Compound & Space group & Case & Theory & Volume per atom [Å³ per atom] & observed \\
\hline
cubic perovskite NaTaO$_{3}$ & - & - & SCAN+rVV10 & 12.2 & volume 12.15 Å³/atom (diffraction) \\
VPbO2 & R-3m & - & HSE06 & 14.4 & - \\
HfRu$_{4}$VN$_{6}$ & P3m1 & - & N12 & 9.8 & - \\
ordered Sn$_{0.75}$Ge$_{0.25}$O & P1 & - & rVV10 & 19.3 & - \\
In$_{4}$Al$_{2}$AsPSb$_{4}$ & C2 & under 3 GPa & PBEsol & 28.3 & - \\
GaB$_{3}$As$_{4}$ & R3m & under 10 GPa & HSE06 & 14.6 & - \\
CsNa$_{2}$Au$_{3}$Bi$_{2}$ & R-3m & - & r²SCAN+SOC & 30.7 & - \\
RbMoSeO$_{6}$ & P312 & uniaxial strain ∥ [11-20]: +3% & PET-OMat-S (machine-learned potential) & 16.5 & - \\
ordered Mo$_{0.75}$W$_{0.25}$N & P-6m2 & uniaxial strain ∥ [11-20]: +0.8% & PBEsol & 10.0 & - \\
RuNi$_{2}$AgAl$_{4}$ & P4/mmm & - & HSE06 & 13.2 & - \\
ScNi$_{2}$Si$_{2}$ & Fmmm & - & PET-OMAD-S (machine-learned potential) & 13.6 & - \\
Pt$_{2}$SnPdSe$_{8}$ & P-1 & - & rVV10 & 22.8 & - \\